DFT results

formula & space group & method & remark & calculated band gap [eV] & experiment \\
\hline
ordered RuSe0.5S1.5 & R-3 & r²SCAN+rVV10 & - & 0.63 & - \\
Ga2MgSiN4 & I-42m & DD-r²SCANH with spin-orbit coupling & - & 4.98 & - \\
ordered In0.125Ga0.875As & F-43m & HSE06 hybrid DFT & - & 1.14 & - \\
LiTiO(AsO4) (lithium titanyl arsenate) & Pnma & HSE06 hybrid DFT & - & 5.34 & - \\
Ta2Te & P4/nmm & rev-vdW-DF2 & - & 0.00 & - \\
ZnCuBaF7 & P2_1/c & r²SCAN+U & - & 1.49 & - \\
ScSbSe3 & P2_1/m & HSE06 hybrid DFT & - & 1.14 & - \\
Ir2CaSi2 & I4/mmm & r2SCAN meta-GGA & - & 0.00 & - \\
CdMg2SeS2 & Cmc2_1 & HSE06 hybrid DFT & - & 3.45 & - \\
RhHf3O & Cmcm & r2SCAN meta-GGA & - & 0.00 & - \\
LiNdTi2O6 & Pmc21 & HSE06 hybrid DFT & 4f levels left out & 4.72 & - \\
cubic rubidium hexafluorogermanate & - & HSE06 hybrid DFT & - & 8.64 & - \\
La4B2N5 & C2/m & r2SCAN meta-GGA & - & 0.00 & - \\
NaTlS2 & Pna21 & DD-r²SCANH with spin-orbit coupling & - & 2.61 & - \\
ZnBeSi2As4 & I-4 & G0W0 with spin-orbit coupling & - & 1.88 & - \\
LiY4Al3 & I4/mmm & r2SCAN meta-GGA & - & 0.00 & - \\
TiMgTm2O6 & P2_1/c & HSE06 hybrid DFT & 4f levels left out & 5.00 & - \\
KWSbO6 & Ima2 & G0W0 with spin-orbit coupling & - & 5.04 & - \\
Li2B2S5 & Cmcm & HSE06 hybrid DFT & - & 3.47 & - \\
In3BiTe2 & I4/mmm & HSE06 hybrid DFT & - & 0.00 & - \\
TiLaSbO6 & P312 & HSE06 hybrid DFT & - & 4.69 & - \\
Ta3KO8 & P2_1/c & DD-r²SCANH with spin-orbit coupling & - & 5.81 & - \\
Y2O4 & P-3m1 & HSE06 hybrid DFT & - & 4.80 & - \\
Ge5Te6 & P-3m1 & HSE06 hybrid DFT & - & 0.00 & - \\
ZnCu2SiTeSe3 & Cm & r²SCAN+rVV10 & - & 0.70 & - \\
Ir2Sr3O7 & P2/c & HSE06 hybrid DFT & - & 1.34 & Ir2Sr3O7 (tetragonal Ruddlesden-Popper n=2, Ccce): band gap 0.13 eV (quoted earlier experiment) \\
CdBaO2 & Pnma & HSE06 hybrid DFT & - & 2.29 & - \\
InS (indium monosulfide) & I4/mmm & HSE06 hybrid DFT & - & 0.63 & InS (β, orthorhombic, Pnnm): band gap 2.07 eV (indirect) \\
AlAsO4 (aluminum arsenate) & I-4 & DD-r²SCANH with spin-orbit coupling & - & 9.57 & - \\
MgCu2SiSe2S2 & C2 & DD-r²SCANH with spin-orbit coupling & - & 2.73 & - \\
Pb2Te3 & C2/c & HSE06 hybrid DFT & - & 0.82 & - \\
NbO(PO4) (niobium oxyphosphate) & P4/n & an optimally tuned hybrid with spin-orbit coupling & - & 5.72 & - \\